How well do first-principles methods describe Cs2AgBiBr6 (I4/m)?

Band gap
- lab: 1.97 eV (tetragonal double perovskite, 25 K, optical absorption)
- calculated, HSE: 2.18 eV
- calculated, r²SCAN+rVV10: 1.69 eV